Computed values

We ran r²SCAN+rVV10 on LaBi2O4Cl [P4/mmm] and found that its calculated smallest valence-to-conduction band separation at the same k-point is 2.00 eV. In experiments on LaBi2O4Cl (P21/c), the band gap is 2.79 eV (powder, optical absorption edge).
When Ta4NiSi [I422] is calculated with LDA, the E_form is -0.47 eV per atom.
We ran PBEsol on BaIrAs [P213] and found that its electron–phonon coupling constant times mean square phonon energy is 71 meV² and its ω_ln is 11.8 meV.
When Li2MgSnTe4 [I-42m] is calculated with r2SCAN, the mass density is 4.23 g/cc, the E_hull (compound itself excluded from the hull) is -6 meV per atom and the cohesive energy E_c is 2.94 eV per atom.
When Tm2CuO4 [I4/mmm] is calculated with r2SCAN (remark: 4f moments left out), the magnetic moment is 0.00 μB/atom.
We ran r2SCAN on L21 Fe2CoSi [Fm-3m] and found that its E_form is -0.14 eV per atom.
We ran linear response in r²SCAN on ScGeH [Cmcm] and found that its e-ph coupling parameter λ from the r²SCAN meta-GGA is 0.40.
We ran r²SCAN+rVV10 on TlCa2AsTe4 [Cm] and found that its lowest zone-center optical phonon frequency is 34 cm^-1 and its maximum zone-center phonon frequency with LO-TO splitting is 205 cm^-1.
We ran r2SCAN on CsPt2P2 [I4/mmm] and found that its volume is 24.6 Å³ per atom.
We ran r2SCAN on Mg2(CO3)I2 [P321] and found that its E_form is -1.75 eV per atom.
We ran r2SCAN on Mn2FeCoNi [Cmmm] and found that its volume is 12.4 Å³ per atom.
We ran PBEsol with the coupling to phonons on La4Th [I4/mmm] and found that its linear specific heat coefficient is 50.95 mJ/(mol K²).
We ran r2SCAN on Li3VSe4 [P-43m] and found that its calculated smallest valence-to-conduction band separation at the same k-point is 1.96 eV.
We ran r2SCAN on Cs3Sn2Sb2Br [Fmmm] and found that its volume is 46.7 Å³ per atom.
We ran r2SCAN on Zr2VO5(PO4) [Aem2] and found that its E_form is -3.08 eV per atom.
When NH4CuMoS4 [I-4] is calculated with HSE06, the calculated smallest valence-to-conduction band separation at the same k-point is 2.43 eV.
When Ba4OI6 [P63mc] is calculated with r²SCAN+rVV10, the mass density is 5.10 g/cc, the E_hull (compound itself excluded from the hull) is -26 meV per atom and the cohesive energy E_c is 4.17 eV per atom.
When KGeSiH [P3m1] is calculated with HSE06, the calculated E_gap is 2.20 eV.
We ran PBEsol on Sb2Se2S [P21/m] and found that its magnetic moment is 0.00 μB/atom.
When NaBiO2 [C2/c] is calculated with PBE, the mass density is 6.79 g/cc, the E_hull (compound itself excluded from the hull) is -17 meV per atom and the cohesive energy E_c is 3.82 eV per atom.
We ran scattering in proportion to the density of states in r²SCAN with spin-orbit coupling on pyrite-type NiP2 (temperature: 300, doping: 20) and found that its thermoelectric power for 10²⁰ electrons/cm³ at 300 K assuming a relaxation time inversely proportional to the density of states is 82 uV/K and its Seebeck coefficient α at 300 K for 10²⁰ cm⁻³ hole doping with relaxation time τ ∝ 1/DOS is 83 uV/K.
We ran HSE06 on TlInBr2 [Pmma] and found that its calculated smallest valence-to-conduction band separation at the same k-point is 1.94 eV.
When Sr2AlVO6 [Fm-3m] (temperature: 600, bands: hse06, doping: 21) is calculated with Boltzmann transport with scattering in proportion to the density of states (r²SCAN's bands fitted to HSE06's, with spin-orbit coupling), the Seebeck coefficient at 600 K and an electron concentration of 10²¹ cm⁻³ with a scattering rate proportional to the density of states is -147 uV/K and the Seebeck coefficient α with DOS-proportional scattering at a p-type doping level of 10²¹ cm⁻³ and 600 K is 177 uV/K.
We ran r2SCAN on Li3B7O12 [P-1] and found that its volume is 9.4 Å³ per atom. Experimentally, it has a volume of 9.35 Å³/atom (diffraction).